Ge3 Pt4 Si1 Ta4 (space group Cm); MACE-MPA-0 (machine-learned potential); aggregate shear-wave velocity VS 1.856 km s⁻¹; θD^el 244.1 K
Al3 Ga1 Ni2 Y2 (space group Cm); MACE-MPA-0 (machine-learned potential); aggregate shear-wave velocity VS 3.112 km s⁻¹; θD^el 394.3 K
Na2Fe2OSe2 (space group I4/mmm); GGA-PBEsol; aggregate shear-wave velocity VS 2.422 km s⁻¹; θD^el 312.7 K [experimental value: Debye temperature = 277 K (polycrystal, calorimetric, T^3 term of low-temperature heat capacity)]
Hf3Nb3Pd4Al6 (space group Amm2); PET-OMAD-S (machine-learned potential); aggregate shear-wave velocity VS 2.378 km s⁻¹; θD^el 308.4 K
Ca2Zn2CuAl (space group Cmcm); GGA-PBEsol; aggregate shear-wave velocity VS 2.880 km s⁻¹; θD^el 358.1 K
HfNbTa6C4 (space group Cm); PET-OMAD-S (machine-learned potential); aggregate shear-wave velocity VS 2.708 km s⁻¹; θD^el 374.5 K
Mg2AgGaSeS3 (space group Cm); SevenNet-l3i5 (machine-learned potential); aggregate shear-wave velocity VS 2.231 km s⁻¹; θD^el 260.9 K
Cd1 Hg6 Te8 Zn1 (space group P1); Stillinger-Weber (force field); aggregate shear-wave velocity VS 1.449 km s⁻¹; θD^el 150.9 K
Ba1 Cd2 Pd2 Sr2 (space group C2/c); PET-OMat-S (machine-learned potential); aggregate shear-wave velocity VS 1.507 km s⁻¹; θD^el 159.7 K
In5 P1 S3 Sb2 (space group Pmm2); PET-OMat-S (machine-learned potential); aggregate shear-wave velocity VS 1.730 km s⁻¹; θD^el 179.9 K
Al6 Co2 Rh1 Ru3 (space group Cmmm); r²SCAN; aggregate shear-wave velocity VS 4.086 km s⁻¹; θD^el 579.5 K
Ba1 Ca3 Cu2 Pt6 (space group R3m); SevenNet-0 (machine-learned potential); aggregate shear-wave velocity VS 1.708 km s⁻¹; θD^el 213.6 K